NaBiTi2O6 (sodium bismuth titanate) (space group No. 44) by MACE-MPA-0 (machine-learned potential) (remark: without LO-TO splitting) => top zone-centre optical mode 790 cm^-1
yttrium scandium indium nitride (Y2ScInN4) (space group No. 65), at 2 GPa by vdW-DF => average volume per atom 13.9 Å³/atom
H6O2ICl (space group No. 160) by r²SCAN+D3(BJ) (remark: without LO-TO splitting) => top zone-centre optical mode 3023 cm^-1
Nb-Co-Al compound Nb2CoAl8 (space group No. 123) by DFT-r2SCAN => N(E) within ~0.4 eV of EF 0.465 states/eV per atom
MgHg3Se3Te (space group No. 156) by MACE-MPA-0 (machine-learned potential) => lowest q = 0 optical phonon frequency ν_opt (minus sign if imaginary) 22.12 cm^-1
Nb-Hf compound Nb8Hf (space group No. 139), same cell size and shape as Nb8V by DFT-r2SCAN => lowest q = 0 optical phonon frequency ν_opt (minus sign if imaginary) 94.84 cm^-1
indium gallium arsenide (In3GaAs4) (space group No. 160) by DFT-HSE06 => theoretical direct gap Eg,dir 0.297 eV [lab value: In3GaAs4 (alloy, F-43m): band gap 0.57 eV (13 K, photoluminescence)]
CoC2N2S2 (space group No. 12), at 1.5 GPa by DFT (LDA) => maximum atom-resolved spin moment 0.582 μ_B [lab value: CoC2N2S2 (C2/m) at ambient pressure: ordered moment 3.018 μB (for Co, 1.5 K, powder neutron diffraction)]
CdAs2 (cadmium diarsenide) (space group No. 98), uniaxially strained by -2.25% along [110] by TM => theoretical VBM–CBM gap 0.34 eV [lab value: unstrained CdAs2 (I4122): band gap 1.0 eV (approximate value, crystalline)]
ZrS2 (zirconium disulfide) (space group No. 166), (0001) biaxial strain, ε = +0.5% by r²SCAN+D3(BJ) => lowest q = 0 optical phonon frequency ν_opt (minus sign if imaginary) 20.76 cm^-1
Ti-Rh-Al compound TiRh4Al3 (space group No. 139) by rVV10 => average volume per atom 14.2 Å³/atom
platinum palladium nickel silicide (PtPdNi2Si2) (space group No. 99), +1.6% strain along [001], no Poisson relaxation by DFT-r2SCAN => product of resistivity and electron mean free path along the c direction 33.33 10⁻¹⁶ Ω m², strain energy per atom 3.781 meV per atom, axial stress under uniaxial loading (tensile positive) 5.786 GPa